Task: estimate the PBE result for HfMoS$_{4}$ (No. 187) (remark: doubtful: it includes the strain energy of another functional's geometry).
Answer: formation energy per atom -1.04 eV/atom

Q: What does r2SCAN give for GeSi5 (P3m1)?
A: The formation energy per atom is 0.01 eV/atom.

Task: estimate the PBEsol result for HgZn$_{7}$SeTe$_{7}$ (No. 6) (remark: doubtful: it includes the strain energy of another functional's geometry).
Answer: formation energy per atom -0.37 eV/atom

Q: What does PBE give for Y$_{2}$ZnP$_{2}$Br$_{2}$ (No. 160)?
A: The formation energy per atom is -1.18 eV/atom.

Task: estimate the PBEsol result for titanium monosilicide (No. 65).
Answer: formation energy per atom -0.62 eV/atom
Experiment gives TiSi (Pnma) a formation enthalpy of -143 kJ/mol (mass spectrometry).

Task: estimate the r2SCAN result for Nb$_{2}$S$_{3}$Te (No. 156) (remark: doubtful: it includes the strain energy of another functional's geometry).
Answer: formation energy per atom -0.96 eV/atom

Task: estimate the PET-MAD-S 1.6 (machine-learned potential) result for Pb$_{2}$Ti$_{2}$P$_{3}$Cl$_{3}$ (No. 187).
Answer: formation energy per atom -0.76 eV/atom

Q: What does PBEsol give for bismuth orthophosphate (No. 65)?
A: The formation energy per atom is -1.41 eV/atom.
In the lab, BiPO4 (monoclinic, P21/c) shows a formation enthalpy of -1173 kJ/mol.

Task: estimate the PBE result for Sc$_{2}$InN$_{3}$ (No. 12) (C2/m ordered phase, 44% dissimilar pairs) (remark: doubtful: it includes the strain energy of another functional's geometry).
Answer: formation energy per atom -1.18 eV/atom

Q: What does PET-OMat-S (machine-learned potential) give for MnCoPt$_{2}$ (No. 47)?
A: The formation energy per atom is -0.23 eV/atom.

Task: estimate the PET-OMAD-S (machine-learned potential) result for In$_{2}$GaN$_{2}$As (No. 44).
Answer: formation energy per atom -0.02 eV/atom

Q: What does PBE+D3(BJ) give for TaReSn2S8 (Pmm2)?
A: The formation energy per atom is -0.47 eV/atom.

Task: estimate the PBEsol result for InGaAs$_{2}$ (No. 8) (Cm ordered phase, 56% dissimilar pairs).
Answer: formation energy per atom -0.24 eV/atom

Q: What does PBEsol give for WSO6 (P4/mmm)?
A: The formation energy per atom is -1.18 eV/atom.

Q: What does SCAN give for HfZrTi$_{2}$O$_{8}$ (No. 6) (remark: doubtful: it includes the strain energy of another functional's geometry)?
A: The formation energy per atom is -3.58 eV/atom.

Q: What does LAK give for W$_{6}$PtAl (No. 200) (remark: doubtful: it includes the strain energy of another functional's geometry)?
A: The formation energy per atom is 0.00 eV/atom.

Task: estimate the PET-MAD-S 1.6 (machine-learned potential) result for ZrSnS$_{4}$ (No. 115).
Answer: formation energy per atom -0.93 eV/atom

Q: What does PBE give for ZrSiO4 (Imm2)?
A: The formation energy per atom is -3.03 eV/atom.
Experiment gives ZrSiO4 (phase not stated) a formation enthalpy of -2033 kJ/mol (298 K).

Task: estimate the PBE result for PtNi$_{3}$Si$_{4}$ (No. 99).
Answer: formation energy per atom -0.46 eV/atom

Task: estimate the LDA result for Sc$_{3}$InN$_{4}$ (No. 166).
Answer: formation energy per atom -1.72 eV/atom

Q: What does MACE-MPA-0+D3(BJ) (machine-learned potential) give for Tl2TaNbO6 (P4/mmm)?
A: The formation energy per atom is -2.26 eV/atom.

Q: What does revPBE give for HfNbV$_{2}$S$_{8}$ (No. 10) (remark: doubtful: it includes the strain energy of another functional's geometry)?
A: The formation energy per atom is -0.83 eV/atom.

Task: estimate the PET-OMAD-S (machine-learned potential) result for In$_{3}$Ga$_{4}$As$_{7}$ (No. 160).
Answer: formation energy per atom -0.24 eV/atom

Task: estimate the PET-OMAD-S (machine-learned potential) result for Nb2CSi (Pmmn).
Answer: formation energy per atom -0.42 eV/atom